HfZrO4 (hafnium zirconate) (P2_1), (010) plane strained biaxially by +3% by HSE06@PBE → calculated smallest direct gap 6.153 eV
ErSc intermetallic (P-6m2) by PET-OMat-S (machine-learned potential) → Hill-averaged shear modulus G_H 27.25 GPa, aggregate Young's modulus Y (VRH) 67.44 GPa, C11 77.83 GPa, C12 28.07 GPa, C13 21.15 GPa, C33 89.14 GPa
Sn2NF4Cl (Pmmm) by PET-MAD-S 1.6 (machine-learned potential) (remark: without LO-TO splitting) → ω_max(Γ) 823 cm^-1
platinum palladium silicide Pt3PdSi4 (Pm), (100) plane strained biaxially by +2.4% by DFT (PBE) → mean density of states in a window of roughly ±0.2 eV centred on E_F 0.256 states/eV per atom, E(ε) − E(0) 14.88 meV/atom, average in-plane normal stress (+ tensile, − compressive) 5.976 GPa
cesium potassium magnesium selenide CsKMgSe2 (P-4m2) by DFT-LDA → volume per atom 32.3 Å³/atom
Au (gold) (Fm-3m), 7.5 GPa by RPBE → mean density of states in a window of roughly ±0.2 eV centred on E_F 0.279 states/eV per atom, Fermi-surface average of v_F 13.84 10⁵ m/s
calcium gallium oxide CaGa4O7 (C2/c), -3% [001] uniaxial strain by PET-MAD-S 1.6 (machine-learned potential) → volume per atom 13.4 Å³/atom; vs experiment: unstrained CaGa4O7 (C2/c): volume = 13.36 Å³/atom (diffraction)
La2FeTiO6 (P4/mmm) by DFT-LDA (remark: doubtful) → net magnetization 0.30 Bohr magnetons per atom
R8 Si (R-3), -0.5% biaxial strain in the (0001) plane by SevenNet-0 (machine-learned potential) → volume per atom 18.2 Å³/atom; vs experiment: unstrained Si (Fd-3m): volume = 20.02 Å³/atom (diffraction)
AlBNAs (P3m1) by DFT (r2SCAN) → volume per atom 12.4 Å³/atom
Ga5SbAs6 (Pmm2) by PET-OMAD-S (machine-learned potential) (remark: without LO-TO splitting) → ω_max(Γ) 265 cm^-1
CsMgI3 (cesium magnesium triiodide) (P6_3/mmc) by r2SCAN+rVV10 (remark: doubtful: it includes the strain energy of another functional's geometry) → ΔH_f -1.71 eV per atom
Mo2SSeTe2 (P3m1), -1% biaxial strain in the (0001) plane by r2SCAN+rVV10 → (0001) out-of-plane strain 0.478 %
GeSiO4 (Imm2), at 7.5 GPa by GLLB-SC (remark: doubtful) → harmonic mean of the directional hole effective masses 2.481 m₀
In2HN (R3m), same cell size and shape as Li2HN by DFT (PBE) → mean density of states in a window of roughly ±0.2 eV centred on E_F 0.205 states/eV per atom, Fermi-surface average of v_F 3.788 10⁵ m/s
Mo4SSe7 (P3m1), (0001) plane strained biaxially by -1.5% by DFT-LDA → m_e* 0.52 m₀